DFT results

Formula	Symmetry	System	lab value	Functional	Remark	Result
ZrNbN2	P4/mmm	+3.6% biaxial strain in the (001) plane	-	DFT-PBE	-	density of states N(E) averaged over approximately E_F ± 0.2 eV 0.495 states/eV per atom; energy difference ΔE with respect to the unstrained lattice 50.47 meV/atom; avg. in-plane stress (+ = tension) 18.53 GPa
paraelectric LiNbO3	-	-	LiNbO3 (R3c): smallest direct gap = 4.12 eV (optical absorption)	PBE0@PBE	-	calculated direct band gap 5.242 eV
hexagonal close-packed Mg	-	-	volume = 23.79 Å³/atom (diffraction)	DFT-r2SCAN	-	volume 22.4 A^3/atom
Ca2ScNbO6	Pmm2	-	-	DFT-PBEsol	-	mean high-frequency relative permittivity 4.640; mean long-wavelength refractive index 2.154; lowest q = 0 optical phonon frequency ν_opt (minus sign if imaginary) 16.36 cm^-1
Sr2BiNbO6	I4/m	-	-	DFT (LDA)	-	reciprocal of the direction-averaged inverse hole effective mass 0.433 m0
ordered Mg0.5Zn0.5SiAs2	I-4	-2.4% uniaxial strain along [110]	-	MACE-MPA-0 (machine-learned potential)	-	energy difference ΔE with respect to the unstrained lattice 3.056 meV/atom; σ_uniaxial (tensile > 0) -1.768 GPa
ordered AlSe0.5S0.5	P-6m2	-	-	PBE+D3(BJ)	-	c13 9.94 GPa; c33 38.76 GPa; c44 8.64 GPa; ν_H 0.254
MoVSe4	P-6m2	-	-	DFT (LDA)	-	largest on-site spin moment 0.453 μB
In4Te2SeS	P3m1	-	-	DFT (LDA)	-	volume 30.4 A^3/atom
PtRu2Ni	P-6m2	-	-	PET-OMat-S (machine-learned potential)	-	E_f 0.15 eV atom⁻¹
BaCaTi2O6	P4/mmm	-	-	DFT-PBEsol	-	E_f -3.21 eV atom⁻¹
Mg6LaCu	Amm2	at 1.5 GPa	-	DFT-r2SCAN	-	density of states at the Fermi level 0.338 states/eV per atom
ordered TiSi0.5Sn0.5	P-6m2	-	-	DFT-PBEsol	-	E_f -0.41 eV atom⁻¹
cubic Ag2O	-	+1.5% uniaxial strain along [110]	-	PET-MAD-S 1.6 (machine-learned potential)	-	energy difference ΔE with respect to the unstrained lattice -0.162 meV/atom; σ_uniaxial (tensile > 0) -0.112 GPa
BaTi2HfO6	P4/mmm	-	-	rSCAN	-	density of states N(E) averaged over approximately E_F ± 0.2 eV 0.462 states/eV per atom
SnSb2S2Te2	R3m	+1.2% biaxial strain in the (0001) plane	-	rev-vdW-DF2	-	a-axis length 4.210 Å; unit-cell edge length c 38.72 Å; theoretical density 5.712 g/cm3; average distance from each atom to its closest neighbor 2.882 Å; shortest S nearest-neighbour distance 2.756 Å; largest S–ligand distance in the first coordination shell 3.154 Å
ordered Mg0.5Cd0.5Al2O4	F-43m	on the lattice of MgZnAl4O8	-	DFT-PBEsol	-	average distance from each atom to its closest neighbor 1.908 Å; mean Cd-site bond distance (CN = 4) 2.031 Å
Sr2HfSnO6	I4/m	-	-	DFT-PBEsol	-	E_f -2.88 eV atom⁻¹
Sc2Ge2Te5	P-3m1	-	-	DFT (LDA)	-	reciprocal of the direction-averaged inverse hole effective mass 0.701 m0
Pt3Se4Te2	P-3m1	+0.75% biaxial strain in the (0001) plane	-	PBE+D3(BJ)	-	a-axis length 3.904 Å; unit-cell edge length c 14.54 Å; theoretical density 10.00 g/cm3; average distance from each atom to its closest neighbor 2.589 Å; shortest Pt nearest-neighbour distance 2.557 Å; largest Pt–ligand distance in the first coordination shell 2.641 Å
RbAg4In6	P-6m2	at 4 GPa	-	DFT-r2SCAN	-	relative volume change -6.422 %
Ba2SrPbO	P4/mmm	+3.6% biaxial strain in the (001) plane, other dimensions held	-	DFT-PBEsol	-	calculated band gap E_g 0.00 eV
TiTaNbCo9	Amm2	+1% uniaxial strain along [100]	-	SevenNet-0 (machine-learned potential)	-	volume 12.0 A^3/atom
purple plague (AuAl2)	-	-	-	optB88-vdW	without LO-TO splitting	maximum zone-center phonon frequency (no LO-TO splitting) 246 cm^-1
ordered Hf0.25Zr0.75Se2	P-4m2	at 1 GPa	-	DFT (LDA)	-	volume 22.4 A^3/atom
ordered Sn0.5Si0.5C	P3m1	P3m1 order with 38% unlike pairs	-	PET-MAD-S 1.6 (machine-learned potential)	-	compression modulus 173 GPa
CoFe2Ni	P4/mmm	on the lattice of CoPd2Ni	-	BLYP	-	density of states N(E) averaged over approximately E_F ± 0.2 eV 1.193 states/eV per atom; spin polarization ratio near the Fermi energy -73.33 %; largest on-site spin moment 2.847 μB
BAlSb2	P-4m2	+2.4% uniaxial strain along [110], other dimensions held	-	PBE0	doubtful: the step to a band edge, which was taken from another method's bands, may not hold here	calculated band gap E_g 0.00 eV
CaAgGaSb2	P3m1	+1% biaxial strain in the (0001) plane	-	DFT-PBEsol	-	volume 26.3 A^3/atom
MnFe2Co	R-3m	-2% uniaxial strain along [11-20]	-	MACE-MPA-0 (machine-learned potential)	-	volume 11.1 A^3/atom
TiZrO4	P-4m2	at 4 GPa	TiZrO4 (alloy, Pbcn) at ambient pressure: band gap = 3.65 eV (diffuse reflectance at room temperature)	DFT-PBEsol	-	calculated band gap E_g 2.38 eV
sinoite (Si2N2O)	-	+3% biaxial strain in the (100) plane	Si2N2O (Cmc21): static permittivity = 6.1 (ceramic, sintered with lithium oxide additive)	DFT-PBEsol	-	static k value 6.4